{"compound": "AlGa2N3", "space_group": "P-3m1", "method": "DFT-PBE", "elastic constant C33 [GPa]": 532.3, "elastic constant C44 [GPa]": 129.2, "Poisson's ratio (Hill average)": 0.219, "longitudinal speed of sound in a polycrystal [km/s]": 8.331, "transverse speed of sound in a polycrystal [km/s]": 4.997, "elastic Debye temperature [K]": 782.3}
{"compound": "Th2SbO2I", "space_group": "P4mm, tetragonal", "system": "with the lattice vectors of Th2AsO2I", "method": "DFT-PBEsol", "elastic constant C33 [GPa]": 80.00, "elastic constant C44 [GPa]": 73.74, "Poisson's ratio (Hill average)": 0.221, "longitudinal speed of sound in a polycrystal [km/s]": 3.999, "transverse speed of sound in a polycrystal [km/s]": 2.394, "elastic Debye temperature [K]": 286.0}
{"compound": "3R-MoS2", "space_group": "R3m", "method": "PBE+D3(BJ)", "elastic constant C33 [GPa]": 58.12, "elastic constant C44 [GPa]": 23.47, "Poisson's ratio (Hill average)": 0.205, "expt.": "C33 48.32 GPa (3-layer polytype, Raman interlayer breathing modes), C44 16.9 GPa (3-layer polytype, Raman interlayer shear modes)"}
{"compound": "Pb2STe", "space_group": "R-3m", "method": "DFT-PBEsol", "elastic constant C33 [GPa]": 71.97, "elastic constant C44 [GPa]": 47.36, "Poisson's ratio (Hill average)": 0.263, "longitudinal speed of sound in a polycrystal [km/s]": 3.337, "transverse speed of sound in a polycrystal [km/s]": 1.891, "elastic Debye temperature [K]": 203.1}
{"compound": "Al3P2Sb", "space_group": "P3m1", "system": "on the lattice of Ga3P2Sb", "method": "DFT-PBE", "elastic constant C33 [GPa]": 138.8, "elastic constant C44 [GPa]": 33.61, "Poisson's ratio (Hill average)": 0.257, "longitudinal speed of sound in a polycrystal [km/s]": 6.207, "transverse speed of sound in a polycrystal [km/s]": 3.548, "elastic Debye temperature [K]": 408.3}
{"compound": "Sr2Mg3As2O2", "space_group": "I4/mmm, tetragonal", "method": "DFT-PBEsol", "elastic constant C33 [GPa]": 97.16, "elastic constant C44 [GPa]": 42.83}
{"compound": "YScAlN3", "space_group": "P3m1, trigonal", "method": "DFT (LDA)", "elastic constant C33 [GPa]": 448.6, "elastic constant C44 [GPa]": 133.3}
{"compound": "GePb2", "space_group": "I-4m2, tetragonal", "method": "DFT-PBE", "elastic constant C33 [GPa]": 38.90, "elastic constant C44 [GPa]": 15.85}
{"compound": "ilmenite-type ZnSiO3", "space_group": "R-3", "method": "DFT-PBEsol", "elastic constant C33 [GPa]": 307.1, "elastic constant C44 [GPa]": 26.09}
{"compound": "KSnAs", "space_group": "P63mc, hexagonal", "method": "DFT-PBEsol", "elastic constant C33 [GPa]": 39.51, "elastic constant C44 [GPa]": 15.74, "Poisson's ratio (Hill average)": 0.245, "longitudinal speed of sound in a polycrystal [km/s]": 3.460, "transverse speed of sound in a polycrystal [km/s]": 2.010, "elastic Debye temperature [K]": 211.4}
{"compound": "SnSi2", "space_group": "P-3m1, trigonal", "system": "with the lattice vectors of GeSi2", "method": "DFT-PBEsol", "elastic constant C33 [GPa]": 202.2, "elastic constant C44 [GPa]": 34.47}
{"compound": "4H-stannic sulfide", "space_group": "P63mc, hexagonal", "method": "PBE+D3(BJ)", "elastic constant C33 [GPa]": 30.75, "elastic constant C44 [GPa]": 11.42}